Calculations on Pb5Se5S (space group C2/m, #12) with r²SCAN yield a near-Fermi-level density of states (DOS, window half-width ≈ 0.4 eV) of 0.536 states/eV per atom.
Calculations on L12 TiPd3 (space group Pm-3m) with HSE (remark: doubtful: the average over energy may be far from the value at the Fermi level itself, and can even change the other way) yield a near-Fermi-level density of states (DOS, window half-width ≈ 0.4 eV) of 0.529 states/eV per atom.
Calculations on Ni6CuAgIn4 (space group I4/mmm, #139) with AM05 yield a near-Fermi-level density of states (DOS, window half-width ≈ 0.4 eV) of 0.552 states/eV per atom.
With revTPSS, we obtain for AgAu5Sn4Sb4 (space group P-1, #2) (at 4 GPa) a near-Fermi-level density of states (DOS, window half-width ≈ 0.4 eV) of 0.385 states/eV per atom.
Calculations on W2VSnS8 (space group Imm2, #44) (-2.25% biaxial strain in the (010) plane) with rVV10 yield a near-Fermi-level density of states (DOS, window half-width ≈ 0.4 eV) of 0.267 states/eV per atom, a spin polarization ratio near the Fermi energy of 26.48 %, a maximum site-projected spin moment of 1.067 Bohr magnetons, a strain-induced change in total energy of 13.28 meV/atom and an average in-plane stress (σxx + σyy)/2 (tensile > 0) of -4.890 GPa.
Calculations on MnCo2Ni9 (space group P4/mmm) with DFT-LDA yield a near-Fermi-level density of states (DOS, window half-width ≈ 0.4 eV) of 1.274 states/eV per atom, a spin polarization ratio near the Fermi energy of -53.33 % and a maximum site-projected spin moment of 2.995 Bohr magnetons.
With SCAN+rVV10, we obtain for Hf4ZrS9Te (space group P3m1, #156) a near-Fermi-level density of states (DOS, window half-width ≈ 0.4 eV) of 0.176 states/eV per atom.
Calculations on AlB2-type chromium diboride (+1% uniaxial strain along [0001], other dimensions held) with LAK yield a near-Fermi-level density of states (DOS, window half-width ≈ 0.4 eV) of 0.439 states/eV per atom and a maximum site-projected spin moment of 2.270 Bohr magnetons. Experiment gives CrB2 (P6/mmm) an ordered moment of 0.5 μB (for Cr, in a cycloidal order, by neutron scattering, on a very thin sample).
Calculations on Fe14CoCd (space group Cmmm, #65) (+2.4% biaxial strain in the (001) plane) with r²SCAN yield a near-Fermi-level density of states (DOS, window half-width ≈ 0.4 eV) of 0.626 states/eV per atom, a spin polarization ratio near the Fermi energy of -57.49 %, a maximum site-projected spin moment of 2.826 Bohr magnetons and an average in-plane stress (σxx + σyy)/2 (tensile > 0) of 6.605 GPa.
Calculations on Pu2SOF2 (space group I222, #23) with GGA-PBEsol (remark: doubtful) yield a near-Fermi-level density of states (DOS, window half-width ≈ 0.4 eV) of 1.711 states/eV per atom and a spin polarization ratio near the Fermi energy of 99.95 %.
Calculations on Pt3PdSe8 (space group C2/m, #12) with GFN1-xTB (tight binding) yield a near-Fermi-level density of states (DOS, window half-width ≈ 0.4 eV) of 0.198 states/eV per atom.
Calculations on C4N5Se3 (space group P-1, #2) with r²SCAN yield a near-Fermi-level density of states (DOS, window half-width ≈ 0.4 eV) of 0.186 states/eV per atom.
With r²SCAN, we obtain for Mg3InHf4Co6 (space group Pm, #6) (remark: doubtful: the average over energy may be far from the value at the Fermi level itself, and can even change the other way) a near-Fermi-level density of states (DOS, window half-width ≈ 0.4 eV) of 0.801 states/eV per atom.
With GGA-PBEsol, we obtain for Sc3Ti5C8 (space group R-3m, #166) a near-Fermi-level density of states (DOS, window half-width ≈ 0.4 eV) of 0.362 states/eV per atom.
Calculations on Ni8PdAuSn2 (space group P-1) (at 5 GPa) with WC yield a near-Fermi-level density of states (DOS, window half-width ≈ 0.4 eV) of 1.285 states/eV per atom.
With r²SCAN, we obtain for titanium(III) oxyfluoride (TiOF) (space group P41212, #92) a near-Fermi-level density of states (DOS, window half-width ≈ 0.4 eV) of 0.510 states/eV per atom, a spin polarization ratio near the Fermi energy of 98.52 % and a maximum site-projected spin moment of 0.739 Bohr magnetons.